{"formula": "cadmium manganese sulfide Cd₄MnS₅", "sg": "R3m, rhombohedral", "case": "(0001) biaxial strain, ε = -1%", "xc": "WC", "net magnetic moment [μB per atom]": 0.5}
{"formula": "ordered Si₀.₅Ge₀.₅", "sg": "P6̄m2, hexagonal", "case": "-1% [112̄0] uniaxial strain", "xc": "DFT (PBEsol)", "lattice constant a [Å]": 3.900, "lattice constant c [Å]": 6.449, "density [g/cm³]": 3.962, "mean distance to the nearest neighbour [Å]": 2.373, "shortest distance from Si to its first shell of neighbours [Å]": 2.362, "longest distance from Si to its first shell of neighbours [Å]": 2.393}
{"formula": "hafnium niobium cobalt silicide HfNbCo₂Si₂", "sg": "Pmc2₁, orthorhombic", "xc": "DFT (PBE)", "formation energy [eV per atom]": -0.8}
{"formula": "CuO", "sg": "P42/mmc", "xc": "PBE+D3(BJ)", "volume [Å³ per atom]": 11, "measured": "CuO (C2/c): volume 10.13 Å³/atom (diffraction)"}
{"formula": "LiBaBiTeO₆", "sg": "F4̄3m, cubic", "xc": "SevenNet-l3i5 (machine-learned potential)", "formation energy [eV per atom]": -1.6}
{"formula": "ordered Ba₀.₅Sr₀.₅TiO₃", "sg": "Fm3̄m, cubic", "xc": "DFT (PBE)", "remark": "doubtful: it includes the strain energy of another functional's geometry", "formation energy [eV per atom]": -3.1}
{"formula": "lead iron cobalt oxide Pb₂FeCoO₆", "sg": "Fm3̄m, cubic", "xc": "PET-OMat-S (machine-learned potential)", "remark": "without LO-TO splitting", "highest zone-center phonon frequency [cm⁻¹]": 553}
{"formula": "hafnium tin selenide HfSn₃Se₈", "case": "sheet, +1% in-plane biaxial strain", "xc": "PET-OMAD-S (machine-learned potential)", "energy relative to the unstrained cell [meV/atom]": 1.865, "mean in-plane stress, positive in tension [N/m]": 0.705}
{"formula": "tungsten molybdenum oxide W₂MoO₉", "sg": "P3̄m1, trigonal", "case": "(112̄0) biaxial strain, ε = -1.2%", "xc": "HSE06@PBE", "theoretical band gap [eV]": 1.9}
{"formula": "CdZnTe2", "sg": "R3m", "case": "+1% biaxial strain in the (0001) plane", "xc": "bond-order (force field)", "volume [Å³ per atom]": 31}
{"formula": "ordered Ge₀.₅Sn₀.₅S₀.₅Se₁.₅", "case": "sheet, in the TiSnSSe₃ lattice", "xc": "HSE06 hybrid DFT", "remark": "doubtful", "electron affinity [eV]": 5.6}
{"formula": "ZrSSe", "sg": "P3m1, trigonal", "xc": "optB88-vdW", "hole mass (harmonic mean over directions) [m_e]": 0.313, "shear modulus (Hill average) [GPa]": 23.73, "Young's modulus (Hill average) [GPa]": 58.65, "elastic constant C11 [GPa]": 123.9, "elastic constant C12 [GPa]": 27.14}
{"formula": "vanadium diselenide", "case": "sheet, +1.5% in-plane biaxial strain", "xc": "DFT (PBEsol)", "remark": "not the ground state", "spin polarisation near the Fermi level [%]": -11.67, "largest spin moment on one atom [μB]": 0.466, "energy relative to the unstrained cell [meV/atom]": 3.674, "mean in-plane stress, positive in tension [N/m]": 1.257}
{"formula": "cubic tungsten trioxide", "case": "(001) biaxial strain, ε = +0.5%", "xc": "PET-OMAD-S (machine-learned potential)", "lowest optical phonon at the zone centre (negative if imaginary) [cm⁻¹]": -220.4}
{"formula": "TlCaF3", "sg": "Pm-3m", "xc": "DFT-LDA", "lowest optical phonon at the zone centre (negative if imaginary) [cm⁻¹]": -68.67}
{"formula": "beta-quartz silica", "case": "(112̄0) biaxial strain, ε = +2%", "xc": "PET-OMat-S (machine-learned potential)", "volume [Å³ per atom]": 14, "measured": "unstrained SiO2 (P6222): volume 13.23 Å³/atom (diffraction)"}